Computed values

Formula; Symmetry; System; Theory; Remark; Result; observed
ordered Li3Cd0.5Zn0.5; R-3m; biaxially strained by -3.6% in the (0001) plane; DFT (LDA); -; atomic volume 15.1 A^3/atom; -
rock-salt ScS; Fm-3m; -; DFT-PBE; -; "a-axis length 5.221 Å; ρ 3.594 g/cm^3; nearest-neighbor distance averaged over all atoms 2.611 Å"; a = 5.192 Å (NaCl type), density = 3.66 g/cm³ (NaCl type, 298 K)
Zn2SnSiO6; R3; biaxially strained by +3% in the (11-20) plane; DFT-r2SCAN; -; me* 0.26 mₑ; -
W3MoS3Se5; P3m1; biaxially strained by -3.6% in the (0001) plane; HSE06@PBE; -; theoretical energy band gap 0.93 eV; -
In2GaP2Sb; P3m1; -; LAK; -; theoretical energy band gap 0.00 eV; -
silver gallium telluride (AgGaTe2); C2/m; -; DFT-r2SCAN; -; enthalpy of formation -0.16 eV/atom; AgGaTe2 (I-42d): formation enthalpy = -140.2 kJ/mol, or -0.3633 eV/atom
Pb2FeGe2O7; P-42_1m; -; PBE+U; -; magnetic moment 0.00 μB per atom; -
tetragonal molybdenum dioxide; -; ε_[001] = +2.4%, uniaxial; CHGNet 0.3.0 (machine-learned potential); -; atomic volume 12.3 A^3/atom; unstrained MoO2 (P42/mnm): volume = 11.02 Å³/atom (diffraction)
ReMn2Cu3Al6; C2/m; ε_[001] = +3%, uniaxial; DFT-PBE; -; magnetic moment 0.45 μB per atom; -
In2AlPAs2; Cm; ε_[010] = -0.8%, uniaxial; DFT (LDA); -; "maximum distance from Al to its first-shell neighbors 2.451 Å; average Poisson strain 0.224 %"; -
NbSnS4; P-6m2; -; optB88-vdW; -; enthalpy of formation -0.71 eV/atom; -
Sr2ZrTiO6; Pmm2; -; DFT-PBE; -; "ρ 4.999 g/cm^3; nearest-neighbor distance averaged over all atoms 2.094 Å; a-axis length 4.060 Å; b-axis length 8.034 Å; length of lattice vector c 4.179 Å; mean Sr-site bond distance (CN = 8) 2.778 Å"; -
Pb2NCl; R-3m; under 2 GPa pressure; DFT-PBE; -; relative volume change -3.454 %; -
trinickel boride (Ni3B); Pnma; ε_[010] = +1.2%, uniaxial; SCAN; -; near-Fermi-level density of states (DOS, window half-width ≈ 0.4 eV) 0.842 states/eV per atom; -
HfTi2SiO8; C2/m; -2% biaxial strain in the (001) plane; MACE-MPA-0 (machine-learned potential); -; atomic volume 10.2 A^3/atom; -
PtAu; P4/mmm; -; DFT-PBEsol; doubtful; "near-Fermi-level density of states (DOS, window half-width ≈ 0.4 eV) 0.813 states/eV per atom; energy relative to the R-3m ordering 53.41 meV/atom"; -